{"compound": "Ba5BiSbO2", "space_group": "Cm", "method": "MACE-MPA-0 (machine-learned potential)", "atomic volume [Å3/atom]": 36}
{"compound": "Ag2Al", "space_group": "P-62m", "method": "HSE06", "atomic volume [Å3/atom]": 17}
{"compound": "Hg3SSeTe", "space_group": "Imm2", "method": "r²SCAN", "atomic volume [Å3/atom]": 30}
{"compound": "NbNiAs", "space_group": "Pnma", "method": "PET-OMat-S (machine-learned potential)", "atomic volume [Å3/atom]": 14}
{"compound": "SrYO", "space_group": "C2/m", "method": "r2SCAN+D3(BJ)-ATM", "atomic volume [Å3/atom]": 33}
{"compound": "YSeO3F", "space_group": "P21/c", "method": "SevenNet-0+D3(BJ) (machine-learned potential)", "atomic volume [Å3/atom]": 14}
{"compound": "ordered CoSn0.5Ge0.5", "space_group": "P21/c", "method": "PBEsol", "atomic volume [Å3/atom]": 14}
{"compound": "pyrochlore Sc2Si2O7", "space_group": "Fd-3m", "measured": "Sc2Si2O7 (C2/m): volume 11.47 Å³/atom (diffraction)", "method": "r²SCAN", "atomic volume [Å3/atom]": 9}
{"compound": "Co2PtNi2Al5", "space_group": "P4/mmm", "method": "PBEsol", "atomic volume [Å3/atom]": 12}
{"compound": "CaRu2C2", "space_group": "I4/mmm", "method": "PBEsol", "atomic volume [Å3/atom]": 14}
{"compound": "Mg2AgGaS4", "space_group": "I-42m", "method": "HSE06", "atomic volume [Å3/atom]": 22}
{"compound": "NbMo2Pt2Si6", "space_group": "Cm", "method": "HSE06", "atomic volume [Å3/atom]": 14}
{"compound": "Y4Rh2Au", "space_group": "R-3m", "method": "PBEsol", "atomic volume [Å3/atom]": 23}
{"compound": "CuAl2Se3I", "space_group": "Cm", "method": "HSE06", "atomic volume [Å3/atom]": 26}
{"compound": "Na2Tl3Br5", "space_group": "C2/m", "method": "PBEsol", "atomic volume [Å3/atom]": 31}
{"compound": "ordered CuCNTe0.25Se0.25S0.5", "space_group": "Cm", "method": "r²SCAN", "atomic volume [Å3/atom]": 19}
{"compound": "NbAu2", "space_group": "Cmcm", "measured": "NbAu2 (P6/mmm): volume 16.89 Å³/atom (diffraction)", "method": "PET-MAD-S 1.6 (machine-learned potential)", "atomic volume [Å3/atom]": 17}
{"compound": "Cs2TlCl5", "space_group": "I4mm", "measured": "Cs2TlCl5 (Pnma): volume 32.49 Å³/atom (diffraction)", "method": "PBEsol", "atomic volume [Å3/atom]": 36}
{"compound": "Co4Pt5Ni4", "space_group": "I4/m", "method": "MACE-MPA-0 (machine-learned potential)", "atomic volume [Å3/atom]": 13}
{"compound": "Na4SnSe4", "space_group": "P-421c", "method": "r²SCAN", "atomic volume [Å3/atom]": 27}
{"compound": "Au2AgIn", "space_group": "I-4m2", "method": "PET-OMAD-S (machine-learned potential)", "atomic volume [Å3/atom]": 18}
{"compound": "ordered Mg0.2Hg0.8Se0.1S0.7Te0.2", "space_group": "C2", "method": "SevenNet-0+D3(BJ) (machine-learned potential)", "atomic volume [Å3/atom]": 27}
{"compound": "B1 YS", "measured": "volume 20.65 Å³/atom (diffraction)", "method": "PET-OMat-S (machine-learned potential)", "atomic volume [Å3/atom]": 21}
{"compound": "CdTe", "space_group": "P42/mnm", "measured": "CdTe (F-43m): volume 34.01 Å³/atom (diffraction)", "method": "Stillinger-Weber (force field)", "atomic volume [Å3/atom]": 37}